[r2SCAN] tetragonal intermetallic Mn3Co4Al (space group I4/mmm), (114) surface plane: electron work function = 4.5 eV
[r2SCAN] Sc4Zn (space group I4/mmm), (103) surface: electron work function = 3.6 eV
[r2SCAN] orthorhombic intermetallic V6Mo5Fe (space group Immm), (112) surface plane: electron work function = 4.1 eV
[r²SCAN+rVV10] 1T-IrTe2, (0001) surface plane: electron work function = 5.2 eV [lab value: IrTe2 (P-3m1): work function 5.3 eV (single crystal, (001) face, 298 K, photoemission secondary-electron edge)]
[r²SCAN+rVV10] hexagonal intermetallic Ti2Sn (space group P63/mmc), (0001) surface plane: electron work function = 3.7 eV
[r²SCAN+rVV10] rhombohedral intermetallic MgZr2 (space group R-3m), (01-15) surface plane: electron work function = 3.7 eV
[r2SCAN] cubic rhodium cadmium boride (Rh3CdB) (space group Pm-3m), (110) surface plane: electron work function = 4.6 eV
[r2SCAN] monoclinic titanium oxide (Ti5O) (space group C2/c), (20-1) surface plane: electron work function = 4.5 eV
[r2SCAN] cubic intermetallic NaTl (space group Fd-3m), (100) surface plane: electron work function = 3.0 eV
[r2SCAN] tau-MnAl (space group P4/mmm), (201) surface: electron work function = 4.3 eV
[r2SCAN] tetragonal indium selenide (In5Se8) (space group P-42m), (001) surface plane: electron work function = 6.2 eV
[r2SCAN] monoclinic rhodium tin sulfide (RhSnS) (space group P21/c), (001) surface plane: electron work function = 4.8 eV